crystal  space group  method  result  expt.
yttrium mercury molybdenum oxide Y$_{4}$HgMo$_{3}$O$_{16}$  #13  HSE06 hybrid DFT  calculated E$_{g}$^dir 2.87 eV  -
ClO$_{3}$F  #160  HSE06 hybrid DFT  calculated E$_{g}$^dir 6.89 eV  -
HAsTeO$_{5}$  #14  HSE06+D3  calculated E$_{g}$^dir 5.06 eV; calculated band gap including spin-orbit coupling 4.98 eV; theoretical density 4.65 g/cm3; energy relative to competing phases -2 meV per atom  -
In$_{3}$Ga$_{3}$TeSe$_{5}$Cl$_{6}$  #2  HSE06 hybrid DFT  calculated E$_{g}$^dir 3.32 eV; theoretical density 3.79 g/cm3; energy relative to competing phases 13 meV per atom  -
GeSi2As3  C2/m  r2SCAN+rVV10  calculated E$_{g}$^dir 1.21 eV  -
IrSiS  #14  HSE06 hybrid DFT  calculated E$_{g}$^dir 1.55 eV; calculated band gap including spin-orbit coupling 0.46 eV  -
YZrCoNiSb$_{2}$  #160  HSE06 hybrid DFT  calculated E$_{g}$^dir 1.51 eV  -
yttrium hafnium oxide Y$_{2}$HfO$_{5}$  #15  HSE06 hybrid DFT  calculated E$_{g}$^dir 5.23 eV; calculated band gap including spin-orbit coupling 5.23 eV  -
strontium cadmium silicide SrCdSi  #216  HSE06 hybrid DFT  calculated E$_{g}$^dir 0.98 eV  -
Al$_{2}$GeSe$_{4}$  #5  r2SCAN+rVV10  calculated E$_{g}$^dir 1.66 eV  -
HfMo2O8  C2/m  HSE06 hybrid DFT  calculated E$_{g}$^dir 4.50 eV  -
mercury beryllium telluride HgBe$_{4}$Te$_{5}$  #82  HSEsol  calculated E$_{g}$^dir 2.96 eV; calculated band gap including spin-orbit coupling 2.18 eV; theoretical density 6.09 g/cm3; energy relative to competing phases 21 meV per atom  -
actinium scandium oxide AcScO$_{3}$  #167  HSE06 hybrid DFT  calculated E$_{g}$^dir 5.76 eV  -
chalcopyrite copper aluminum diselenide  -  HSE06 hybrid DFT  calculated E$_{g}$^dir 2.28 eV  band gap 2.74 eV (single crystal, 77 K, photoreflectance A exciton)
Hg2BeTe3  Cmc21  HSE06+D3  calculated E$_{g}$^dir 1.38 eV; theoretical density 7.68 g/cm3; energy relative to competing phases 11 meV per atom  -
CdInGaGeN$_{4}$  #7  r2SCAN meta-GGA  calculated E$_{g}$^dir 0.74 eV  -
Cs2Zn2(SO4)3  P213  HSE06 hybrid DFT  calculated E$_{g}$^dir 6.39 eV; calculated band gap including spin-orbit coupling 6.37 eV; theoretical density 4.25 g/cm3; energy relative to competing phases 47 meV per atom  -
CsKrF$_{3}$  #65  HSE06 hybrid DFT  calculated E$_{g}$^dir 2.35 eV  -
CaAl2SiS6  Cmce  HSE06 hybrid DFT  calculated E$_{g}$^dir 4.29 eV  -
V$_{6}$B$_{14}$O$_{25}$NI  #146  r2SCAN+U  calculated E$_{g}$^dir 1.55 eV  -
ordered Ga$_{0.25}$Al$_{0.75}$N  #115  HSE06 hybrid DFT  calculated E$_{g}$^dir 4.56 eV; calculated band gap including spin-orbit coupling 4.44 eV; theoretical density 4.03 g/cm3; energy relative to competing phases 24 meV per atom  Ga0.25Al0.75N (alloy, wurtzite, P63mc): band gap 5.25 eV (film, 300 K, deep-UV photoluminescence); Ga0.25Al0.75N (alloy, P63mc): band gap 5.2 eV (film, doped, 295 K, photoluminescence)
CuAl$_{2}$Si$_{2}$As$_{5}$  #5  HSE06 hybrid DFT  calculated E$_{g}$^dir 1.43 eV  -
Mn3TaO8  Immm  HSE06 hybrid DFT  calculated E$_{g}$^dir 1.64 eV; theoretical density 6.48 g/cm3; energy relative to competing phases 25 meV per atom  -
Mo$_{2}$O$_{5}$ (molybdenum pentoxide)  #59  r2SCAN+U  calculated E$_{g}$^dir 1.52 eV  -